formula  symmetry  case  method  remark  result  experimental value
FePtNi2  Pmm2, No. 25  -  SevenNet-0 (machine-learned potential)  -  shear modulus (Hill average) 50.05 GPa; Young's modulus (Hill average) 135.0 GPa; Poisson's ratio (Hill average) 0.349; longitudinal speed of sound in a polycrystal 4.165 km/s; transverse speed of sound in a polycrystal 2.007 km/s; elastic Debye temperature 290.9 K  -
RuNi3Si2  P-3m1, No. 164  -  PBE  -  density 7.984 g/cm³; mean distance to the nearest neighbour 2.373 Å; lattice constant a 3.930 Å; lattice constant c 5.182 Å; mean distance from the Ru site to its 14 nearest neighbours 2.633 Å  -
InGa3P4  P-43m, No. 215  on the lattice of InGa3As4  PBE  -  mean distance to the nearest neighbour 2.525 Å; mean distance from the P site to its 4 nearest neighbours 2.540 Å  -
Mg2InVO6  Cc, No. 9  -  PBE  -  energy of formation -2.23 eV/atom  -
B1 GaN  -  -  PBE+D2  -  volume 9.6 Å³/atom  GaN (P63mc): volume = 11.52 Å³/atom (diffraction)
Sr3HfTi2O9  P-3m1  -  PBEsol  doubtful  hole mass (harmonic mean over directions) 1.155 m_e  -
beta-Sn3N4  P63/m, No. 176  -  PBE  without LO-TO splitting  top optical phonon 729 cm-1  -
BaPbNiO3  Imm2, No. 44  at 2.5 GPa  PET-OMat-S (machine-learned potential)  -  volume 16.1 Å³/atom  -
SiC  P-6m2  +2% uniaxial strain along [1-100]  GW (G0W0@PBEsol)  -  calculated smallest direct gap 2.575 eV  unstrained SiC (3C, F-43m): smallest direct gap = 6.0 eV (298 K)
AlCu  P63/mmc, No. 194  -  MACE-MPA-0 (machine-learned potential)  -  lowest optical phonon at the zone centre (negative if imaginary) 143.1 cm⁻¹  -
ZrTi3O8  Cm, No. 8  +3% biaxial strain in the (010) plane  vdW-DF-C09  -  calculated smallest direct gap 2.793 eV  -
Sn2CGe  P3m1, No. 156  -  PBEsol  -  transverse speed of sound in a polycrystal 2.272 km/s; elastic Debye temperature 271.2 K  -
Pb2SnTiO6  Imm2, No. 44  -  MACE-MPA-0 (machine-learned potential)  -  lowest optical phonon at the zone centre (negative if imaginary) -42.00 cm⁻¹  -
In3GaN4  R3m, No. 160  -  WC  -  energy of formation -0.22 eV/atom  -
LaB6  Pm-3m  -  PET-MAD-S 1.6 (machine-learned potential)  -  lowest optical phonon at the zone centre (negative if imaginary) 128.6 cm⁻¹  -
SnPbSi6  R3m  on the lattice of SnGeSi6  PBE  -  shear modulus (Hill average) 39.72 GPa; Young's modulus (Hill average) 102.8 GPa; elastic constant C11 145.5 GPa; elastic constant C12 62.19 GPa; elastic constant C13 48.14 GPa; elastic constant C33 144.4 GPa  -